Within r²SCAN+D3(BJ), WMoS2Se2 (P-6m2, #187) is found to have a volume of 19.2 Å³ per atom.
PbSiO4 (F-43m, #216) was studied in PBE, where its volume equals 24.8 Å³ per atom.
Sb2As2Se3Te3 (Pm) was studied in PBE+D3(BJ), where its volume equals 27.6 Å³ per atom.
Within PBEsol, AgCuAl (I4mm, #107) (at 16 GPa) is found to have a volume of 12.8 Å³ per atom.
SrHfO3 (P4/mbm, #127) was studied in PET-MAD-S 1.6+D3(BJ) (machine-learned potential), where its volume equals 13.6 Å³ per atom.
Within SevenNet-l3i5 (machine-learned potential), PbAl2ZrO6 (Imm2, #44) is found to have a volume of 10.8 Å³ per atom.
Within BLYP, Li3CrS4 (P-43m, #215) is found to have a volume of 28.3 Å³ per atom.
Within SevenNet-l3i5 (machine-learned potential), vacancy-ordered double perovskite Cs2WCl6 (Fm-3m) is found to have a volume of 32.9 Å³ per atom. When it is measured, the volume is 29.87 Å³/atom (293 K, diffraction).
wurtzite MgTe (+1% uniaxial deformation along [1-100]) was studied in r²SCAN+rVV10, where its volume equals 33.5 Å³ per atom. Experiment gives unstrained MgTe (P63mc) a volume of 33.00 Å³/atom (diffraction).
Within PET-OMat-S (machine-learned potential), CoNi2CuAl4 (Pmmm, #47) (+1.5% uniaxial deformation along [001]) is found to have a volume of 12.2 Å³ per atom.
Hf2ZrVSi4 (Pmm2, #25) was studied in PBEsol, where its volume equals 16.3 Å³ per atom.
Nb2AsP (Imm2) (-2.25% biaxial strain in the (001) plane) was studied in PET-OMAD-S (machine-learned potential), where its volume equals 16.1 Å³ per atom.
HfCl4 (P2/c, #13) (-0.75% equibiaxial strain in (001)) was studied in PET-OMat-S+D3(BJ) (machine-learned potential), where its volume equals 27.1 Å³ per atom. In the lab, unstrained HfCl4 (P2/c) shows a volume of 27.35 Å³/atom (diffraction).
Within PBEsol, dyscrasite (Ag3Sb) (Pmm2, #25) (-1% uniaxial deformation along [001]) is found to have a volume of 18.8 Å³ per atom. In experiments on unstrained Ag3Sb (Pmm2), the volume is 18.69 Å³/atom (diffraction).
SiO2 (I4/mmm) (-3% uniaxial strain along [100]) was studied in Vashishta (force field), where its volume equals 17.2 Å³ per atom. As measured, unstrained SiO2 (P3121) has a volume of 12.62 Å³/atom (diffraction).
Within MACE-MPA-0 (machine-learned potential), SrHfFe2Ga10 (Pmmm) is found to have a volume of 17.5 Å³ per atom.